Computed values

With r²SCAN, we obtain for tetragonal Zn3MoN4 (I-42m, No. 121) a lowest optical phonon frequency at Γ (imaginary shown as negative) of 147.1 cm⁻¹. With LDA, we obtain for rock-salt SrO (Fm-3m) (+2.4% biaxial strain in the (110) plane, other dimensions held) a calculated direct gap Eg,dir of 3.277 eV. Experimentally, unstrained SrO (NaCl type, Fm-3m) has a smallest direct gap of 5.79 eV (single crystal, 2 K, direct gap at X point). Calculations on trigonal BaTiP2S8 (P-3, No. 147) with GGA-PBEsol yield a conduction-band effective mass of 1.42 m_0. Calculations on Zr3Nb2MoN6 (P3m1) with r²SCAN (remark: doubtful) yield a resistivity ρ at 300 K of 150.7 μΩ cm. Calculations on W3Ti (Ama2) with r²SCAN yield a resistivity ρ at 300 K of 87.5 μΩ cm. With GGA-PBEsol, we obtain for Ba2SrB2O6 (C2/m) (remark: doubtful) a directionally averaged hole effective mass (harmonic mean) of 1.771 m_0. With HSE06, we obtain for monoclinic CoInSi (P2_1/m, No. 11) a cell volume per atom of 15.2 Å^3/atom. With PET-OMat-S (machine-learned potential), we obtain for Mn2FeGa (F-43m) (-2% biaxial strain in the (001) plane) a lowest optical phonon frequency at Γ (imaginary shown as negative) of 188.7 cm⁻¹. Calculations on AgIn2Ga (Cm) with GGA-PBEsol (remark: doubtful) yield an electronic density of states near the Fermi level (within about 0.2 eV) of 0.308 states/eV per atom and a ⟨vF⟩ of 10.65 10⁵ m/s. With PET-OMat-S (machine-learned potential), we obtain for orthorhombic HfSn2GeO8 (Cmm2, No. 35) (remark: without LO-TO splitting) a maximum zone-center phonon frequency (no LO-TO splitting) of 747 cm⁻¹. With GGA-PBEsol, we obtain for tetragonal Hg4SeTe3 (I-42m, No. 121) a C44 of 20.82 GPa, a νH of 0.356, a longitudinal acoustic velocity (polycrystalline average) of 2.814 km/s, a transverse wave speed cT in a polycrystalline solid of 1.332 km/s and a Debye temperature derived from elastic moduli of 139.1 K. With SevenNet-0 (machine-learned potential), we obtain for trigonal Rh2Ga2Ge (P-3m1, No. 164) a VRH shear modulus G of 15.63 GPa, a Young's modulus (Voigt–Reuss–Hill average) of 45.35 GPa, a C11 of 170.5 GPa, a C12 of 139.9 GPa, a C13 of 141.7 GPa and a C33 of 188.1 GPa. Calculations on tetragonal Cu2CdGeSe4 (biaxially strained by -3.6% in the (001) plane) with evGW0@r2SCAN yield a calculated band gap of 0.47 eV. Experiment gives unstrained Cu2CdGeSe4 (I-42m) a band gap of 1.29 eV (300 K). With PET-OMAD-S (machine-learned potential), we obtain for tetragonal Ti2Nb2CN3 (P4mm, No. 99) a bulk modulus of 279 GPa. With B1WC, we obtain for trigonal K2SrO2 (P-3m1, No. 164) a calculated band gap of 1.60 eV. Calculations on HgZnSSe (P63mc) with GGA-PBEsol (remark: doubtful: the gap is so narrow that the bands may be inverted) yield a conduction-band effective mass of 0.03 m_0.